Crystal	Space group	Case	Theory	Remark	Result	experiment
delafossite CuRhO2	R-3m	-	r2SCAN+U	-	volume per atom 11.7 Å³/atom	volume = 11.71 Å³/atom (diffraction)
Mg3Ti2O7	Cmc21	-	Boltzmann equation in r2SCAN	-	off-diagonal share of the lattice thermal conductivity at 300 K from r2SCAN Boltzmann transport 27.82 %; ratio of maximum to minimum directional lattice thermal conductivity at 300 K from the Boltzmann transport equation with the r2SCAN functional 1.13; lattice thermal conductivity along the least conductive direction at 300 K (BTE, r2SCAN) 3.59 W m-1 K-1; mean relative spectral width of the phonon modes at 300 K from Boltzmann transport theory at the r²SCAN level 3.18 %; isotropic average of the lattice thermal conductivity tensor at 300 K (Boltzmann transport, r2SCAN meta-GGA) 3.79 W m-1 K-1; r²SCAN κl,avg at T = 300 K and grain size d = 20 nm 2.42 W m-1 K-1	-
Ir3S8	R-3	-	r2SCAN+rVV10	-	net spin moment 0.00 μB per atom	-
Sr4As2O	I4/mmm	-	HSE06 hybrid DFT	-	theoretical smallest valence-to-conduction band separation at the same k-point 1.90 eV	-
PrMg2Rh	Cmcm	-	r2SCAN meta-GGA	-	modulus of rigidity (G) 27 GPa; Young's modulus E 70 GPa	-
Y4In4O11	P1	-	AMSET without the carriers' screening of phonons (r2SCAN's bands fitted to HSE06's, with spin-orbit coupling)	-	ratio of POP to total scattering rate for electrons in the pristine crystal at T = 900 K 95 %; n-type power factor anisotropy at 900 K (AMSET, best-axis peak over worst-axis value at the same doping) 133.3; n-type PF_max at 900 K (AMSET, best axis) 8.1 μW/(cm K²); AMSET n-type conductivity at 900 K for n = 10¹⁹ cm⁻³ 3 S/cm; AMSET-calculated mobility at 900 K for an electron concentration of 10¹⁹ cm⁻³ 2 cm2/V·s	-
Li2Tl2GeTe4	Fmm2	-	r2SCAN+rVV10	-	ρ 6.39 g/cm^3; decomposition energy ΔEd (compound minus competing phases) 21 meV/atom; cohesion energy 2.98 eV/atom	-
Sc3CuGa2	P-3m1	(0001)-oriented surface	r2SCAN meta-GGA	-	surface formation energy 1.42 J/m^2	-
Sc3SiSe2	C2/c	-	r2SCAN+rVV10	-	K0 87 GPa	-
ordered Hf0.5Zr4.5In	P4/mmm	-	r2SCAN meta-GGA	-	formation energy -0.18 eV/atom	-
foordite (SnNb2O6)	-	window: 770 1250	HSE06 hybrid DFT	-	HSE06-calculated position of the strongest infrared absorption line in the range 770 to 1250 cm⁻¹ 884 cm^-1; intensity of the strongest IR band between 770 and 1250 cm⁻¹ (HSE06) 312 km/mol per formula unit; total IR intensity per unit volume between 770 and 1250 cm⁻¹ (HSE06) 2.67 km/mol per Å³; strength of the dominant infrared absorption band in the 770–1250 cm⁻¹ window normalised to the summed band strength of the whole spectrum, from the HSE06 hybrid functional 2 %; maximum phonon frequency ω_max at Γ (HSE06, no NAC) 919 cm^-1	-
Gd3InO6	Ia-3	-	r2SCAN+rVV10	-	wavenumber of the softest optical phonon 82 cm^-1	-
Ca2Au3In5	Cmc21	(010) surface	r2SCAN+rVV10	-	E_vac − EF 4.25 eV	-
ordered Mg0.5Hg0.5Te	I-42d	carriers: holes	PBEsol, with HSE06's band energies	-	μp along the axis of maximum hole mobility, from full matrix elements 57 cm2/V·s; basal-plane hole mobility (tetragonal, trigonal or hexagonal crystal) 57 cm2/V·s; hole mobility μh along the tetragonal, trigonal or hexagonal c axis 57 cm2/V·s; weighted hole mobility μ(m*_DOS/me)^(3/2) 47 cm2/V·s; hole transport relaxation time τh 22 fs; magnitude of the thermoelectric power α for hole doping of 10¹⁸ cm⁻³ within that model 470 μV/K	-
NaCa2LaF8	I4/mmm	(112)-oriented surface	r2SCAN meta-GGA	-	IP 8.26 eV	-
AgCuHgGeSe4	I-4	-	r2SCAN+rVV10	-	modulus of rigidity (G) 16 GPa; Young's modulus E 45 GPa	-
beta-TaON	P21/c	start: r²SCAN	GW (G0W0@r2SCAN)	-	theoretical band gap Eg 3.03 eV	band gap = 2.5 eV
B2 ScIr	-	-	r2SCAN meta-GGA	-	r2SCAN electron-phonon resistivity at 300 K in the lowest-resistivity direction 3.07 micro-ohm cm	-
Ta3Mo5	P4/mmm	spin-orbit: if heavy	the Boltzmann equation for a metal (r2SCAN, scaled by Ziman's formula, with PBEsol's spin-orbit correction)	-	phonon contribution to the resistivity at 77 K from Ziman's formula with the r2SCAN functional and any spin-orbit coupling (SOC) correction 0.71 micro-ohm cm	-
kagome Fe3Sn2	-	-	r2SCAN, from the optical spectrum	-	conduction-electron plasma energy 3.89 eV	-
Sr2RhGa	R3m	-	rev-vdW-DF2	-	theoretical band gap Eg 0.00 eV	-
In6S7	P21/m	-	HSE06 hybrid DFT	-	theoretical smallest valence-to-conduction band separation at the same k-point 0.81 eV	band gap = 0.75 eV (intrinsic dark conductivity)
Sn5SbTe4	I4/mmm	-	optB86b-vdW	-	ρ 6.48 g/cm^3; decomposition energy ΔEd (compound minus competing phases) 18 meV/atom; DOS at EF 0.26 per eV per atom	-
CdZnTe2	I-42d	-	r2SCAN+rVV10	-	theoretical smallest valence-to-conduction band separation at the same k-point 1.41 eV	-
W3B2	P4/mbm	-	r2SCAN meta-GGA	-	ratio of the two largest principal plasma energies (smaller/larger) 1; α_sol (flat surface) 32 %; luminous transmittance in daylight (200 nm film) 0.00 %; plasmonic figure of merit −ε′/ε″ at 555 nm 0.47; spectral reflectance at 555 nm 63 %; absolute reflectance anisotropy between polarizations at 555 nm 4 points	-
LaNi4As2	P42/mnm	-	r2SCAN meta-GGA	-	volume per atom 14.9 Å³/atom	-
La2Rh2Zn	C2/c	-	r2SCAN+rVV10	-	modulus of rigidity (G) 24 GPa; Young's modulus E 67 GPa	-
YMgCo2Ni2	Imm2	-	r2SCAN meta-GGA	-	net spin moment 0.57 μB per atom	-
Nb2Pt	P42/mnm	-	r2SCAN meta-GGA	-	volume per atom 17.0 Å³/atom	-
TlInS2-III	-	-	r2SCAN+rVV10	-	volume per atom 23.7 Å³/atom	volume = 23.43 Å³/atom (diffraction)
rock-salt YAs	Fm-3m	temperature: 300, grain: 20	Boltzmann equation in r2SCAN	without scattering by electrons; metallic, and in good metals electrons carry most of the heat; the lattice part leaves out scattering by electrons, so may be too high	isotropic average of the lattice thermal conductivity tensor at 300 K (Boltzmann transport, r2SCAN meta-GGA) 38.26 W m-1 K-1; lattice thermal conductivity along the least conductive direction at 300 K (BTE, r2SCAN) 38.26 W m-1 K-1; ratio of maximum to minimum directional lattice thermal conductivity at 300 K from the Boltzmann transport equation with the r2SCAN functional 1.00; r²SCAN κl,avg at T = 300 K and grain size d = 20 nm 9.36 W m-1 K-1	-
In2MoO6	P321	-	r2SCAN+rVV10	-	formation energy -1.97 eV/atom	-